Simulation summary

As measured, AgO (C2/c) has a volume of 13.31 Å³/atom (diffraction). Within PBEsol, AgO (space group P42/mmc) is found to have a V/N of 14.3 Å3/atom. Within AM05, NaGeO6I (space group #149) (biaxial ε∥ = -3%, (0001) plane) is found to have a V/N of 12.4 Å3/atom. Within r2SCAN, SrPb4Se5 (space group Immm) is found to have a V/N of 29.8 Å3/atom. Within rVV10, Hf2TiTe6 (space group #164) (biaxial ε∥ = +1%, (0001) plane) is found to have a V/N of 30.6 Å3/atom. Within PET-OMAD-S (machine-learned potential), ordered CdS0.5Se0.5 (space group #115) (biaxial ε∥ = +1.5%, (110) plane) is found to have a V/N of 26.6 Å3/atom. Within PET-MAD-S 1.6 (machine-learned potential), K2SnSTe2 (space group P3m1) is found to have a V/N of 32.9 Å3/atom. Within HSE06, K3F2Br (space group #71) ([100] axis strained uniaxially by +3%) is found to have a V/N of 26.3 Å3/atom. Within r2SCAN, LiAgSc2Te4 (space group #82) is found to have a V/N of 33.9 Å3/atom.